{"compound": "ordered CsAcSe0.5S1.5", "space_group": "Pm, monoclinic", "system": "ε_[100] = +0.8%, uniaxial", "method": "r2SCAN+D4", "mean clamped-ion dielectric constant": 4.194, "directionally averaged long-wavelength refractive index": 2.048}
{"compound": "BeCu2BrCl3", "space_group": "Cm, monoclinic", "method": "DFT (PBEsol)", "mean clamped-ion dielectric constant": 4.034, "directionally averaged long-wavelength refractive index": 2.009}
{"compound": "Sc2Se3", "space_group": "R-3c, rhombohedral", "method": "DFT (PBEsol)", "remark": "doubtful", "mean clamped-ion dielectric constant": 10.78, "Tr(κL)/3 at 300 K [W m⁻¹ K⁻¹]": 3.994, "phonon thermal conductivity perpendicular to the c-axis at 300 K [W m⁻¹ K⁻¹]": 3.283, "c-axis lattice thermal conductivity at 300 K [W m⁻¹ K⁻¹]": 5.414, "directionally averaged lattice thermal conductivity at 300 K without isotope scattering [W m⁻¹ K⁻¹]": 4.047, "directionally averaged long-wavelength refractive index": 3.283}
{"compound": "K3AgCl4", "space_group": "Cmmm, orthorhombic", "method": "DFT (PBEsol)", "mean clamped-ion dielectric constant": 2.844, "directionally averaged long-wavelength refractive index": 1.686}
{"compound": "NaAlSe2", "space_group": "I-42d, tetragonal", "method": "DFT (PBEsol)", "mean clamped-ion dielectric constant": 4.868, "directionally averaged long-wavelength refractive index": 2.206, "double refraction (ne − no)": -0.004}
{"compound": "LaAsO4", "space_group": "I41/amd, tetragonal", "method": "r2SCAN+D4", "mean clamped-ion dielectric constant": 3.376, "directionally averaged long-wavelength refractive index": 1.837, "double refraction (ne − no)": 0.105}
{"compound": "wurtzite-derived Zn2PN3", "system": "ε_[100] = +2%, uniaxial", "method": "r2SCAN+D3(BJ)", "mean clamped-ion dielectric constant": 5.035, "directionally averaged long-wavelength refractive index": 2.244}
{"compound": "KAl2BiO6", "space_group": "R3", "system": "at 8 GPa", "method": "r2SCAN+D3(BJ)", "remark": "doubtful", "mean clamped-ion dielectric constant": 5.347, "directionally averaged long-wavelength refractive index": 2.312}
{"compound": "Cs3AgF4", "space_group": "Immm, orthorhombic", "method": "DFT (PBEsol)", "mean clamped-ion dielectric constant": 2.669, "directionally averaged long-wavelength refractive index": 1.634}
{"compound": "CdY4Se7", "space_group": "Cm", "method": "DFT (PBEsol)", "remark": "doubtful", "mean clamped-ion dielectric constant": 9.261, "directionally averaged long-wavelength refractive index": 3.043}
{"compound": "BeSiP2", "space_group": "Pna21, orthorhombic", "method": "DFT (PBEsol)", "remark": "doubtful", "mean clamped-ion dielectric constant": 9.791, "directionally averaged long-wavelength refractive index": 3.129}
{"compound": "Sr3Be3Sb2AsH3", "space_group": "R3, rhombohedral", "method": "r2SCAN meta-GGA", "mean clamped-ion dielectric constant": 8.303, "directionally averaged long-wavelength refractive index": 2.881}
{"compound": "ordered Na0.5Li0.5AuPbTe2", "space_group": "P2, monoclinic", "method": "DFT (PBEsol)", "remark": "doubtful", "mean clamped-ion dielectric constant": 14.21, "directionally averaged long-wavelength refractive index": 3.770}
{"compound": "SrZrO3", "space_group": "P21/m, monoclinic", "method": "r2SCAN meta-GGA", "mean clamped-ion dielectric constant": 3.092, "directionally averaged long-wavelength refractive index": 1.758}
{"compound": "rock-salt CaO", "space_group": "Fm-3m", "system": "+1.6% biaxial strain in the (111) plane, other dimensions held", "measured": "unstrained CaO (NaCl type, Fm-3m): electronic permittivity 3.28; unstrained CaO (cubic, Fm-3m): refractive index 1.8396 (single crystal, at 589 nm, 298 K)", "method": "DFT (PBEsol)", "mean clamped-ion dielectric constant": 3.843, "directionally averaged long-wavelength refractive index": 1.960, "double refraction (ne − no)": -0.007}
{"compound": "MgInAlSe2S2", "space_group": "C2", "method": "r2SCAN meta-GGA", "mean clamped-ion dielectric constant": 4.897, "directionally averaged long-wavelength refractive index": 2.213}
{"compound": "Ag2GaBTe4", "space_group": "I-4, tetragonal", "method": "r2SCAN meta-GGA", "remark": "doubtful", "mean clamped-ion dielectric constant": 10.18, "directionally averaged long-wavelength refractive index": 3.191}
{"compound": "ordered Mg0.5Zn0.5S", "space_group": "Pmc21, orthorhombic", "method": "AM05", "mean clamped-ion dielectric constant": 4.873, "directionally averaged long-wavelength refractive index": 2.208}
{"compound": "Ba2In2O5", "space_group": "Ima2, orthorhombic", "system": "biaxial ε∥ = -1%, (001) plane", "method": "DFT (PBEsol)", "remark": "doubtful", "mean clamped-ion dielectric constant": 4.651, "directionally averaged long-wavelength refractive index": 2.157}
{"compound": "Ag2PbCdCl6", "space_group": "R3", "method": "DFT (PBEsol)", "mean clamped-ion dielectric constant": 4.517, "directionally averaged long-wavelength refractive index": 2.125, "double refraction (ne − no)": -0.026}
{"compound": "AgGaSnO4", "space_group": "I-4, tetragonal", "system": "in the unit cell of AgScSnO4", "method": "r2SCAN+D3(BJ)", "remark": "doubtful", "mean clamped-ion dielectric constant": 3.718, "directionally averaged long-wavelength refractive index": 1.928}
{"compound": "LiHg2BSe4", "space_group": "I-4, tetragonal", "system": "+3% equibiaxial strain in (001), other strain components zero", "method": "DFT (PBEsol)", "remark": "doubtful", "mean clamped-ion dielectric constant": 10.26, "directionally averaged long-wavelength refractive index": 3.203}
{"compound": "ScCuSe2", "space_group": "P-421m, tetragonal", "system": "in the unit cell of ScCuS2", "method": "r2SCAN meta-GGA", "remark": "doubtful", "mean clamped-ion dielectric constant": 11.74, "directionally averaged long-wavelength refractive index": 3.427}
{"compound": "Rb2TeCl6", "space_group": "I4/m, tetragonal", "measured": "Rb2TeCl6 (Fm-3m): refractive index 1.867 (powder, at 589 nm, grain immersion in white light)", "method": "r2SCAN meta-GGA", "mean clamped-ion dielectric constant": 3.162, "directionally averaged long-wavelength refractive index": 1.778, "double refraction (ne − no)": 0.000}
{"compound": "Cs2AuAs", "space_group": "Cmcm", "system": "at 4 GPa", "method": "DFT (PBEsol)", "remark": "doubtful", "mean clamped-ion dielectric constant": 9.428, "directionally averaged long-wavelength refractive index": 3.070}
{"compound": "ordered Na0.8Li0.2I", "space_group": "Immm, orthorhombic", "method": "DFT (PBEsol)", "mean clamped-ion dielectric constant": 3.615, "directionally averaged long-wavelength refractive index": 1.901}
{"compound": "GaAsO4", "space_group": "I41/amd, tetragonal", "method": "r2SCAN+D3(BJ)", "mean clamped-ion dielectric constant": 3.941, "directionally averaged long-wavelength refractive index": 1.985, "double refraction (ne − no)": 0.140}
{"compound": "NaCuC2", "space_group": "P4/mmm, tetragonal", "method": "r2SCAN+D4", "remark": "doubtful", "mean clamped-ion dielectric constant": 4.615, "directionally averaged long-wavelength refractive index": 2.148}
{"compound": "BaSrScNbO6", "space_group": "Cm, monoclinic", "system": "biaxial ε∥ = +1%, (001) plane", "method": "r2SCAN meta-GGA", "mean clamped-ion dielectric constant": 4.632, "directionally averaged long-wavelength refractive index": 2.152}
{"compound": "CdAlInSeTe3", "space_group": "P1, triclinic", "method": "r2SCAN+D3(BJ)-ATM", "mean clamped-ion dielectric constant": 7.478, "directionally averaged long-wavelength refractive index": 2.735}
{"compound": "BaSrOsH6", "space_group": "F-43m", "method": "r2SCAN meta-GGA", "mean clamped-ion dielectric constant": 4.084, "directionally averaged long-wavelength refractive index": 2.021, "double refraction (ne − no)": 0.000}
{"compound": "Zn2InPN4", "space_group": "Pmn21, orthorhombic", "method": "r2SCAN+D4", "mean clamped-ion dielectric constant": 5.419, "directionally averaged long-wavelength refractive index": 2.328}